DFT results

Experiment gives unstrained SiO2 (P42/mnm) an optical gap of 8.75 eV (single crystal, 290 K, optical absorption threshold). We ran HSE06@PBE on SiO2 [Ima2] (+1.6% biaxial strain in the (001) plane) and found that its computed smallest direct gap is 7.423 eV.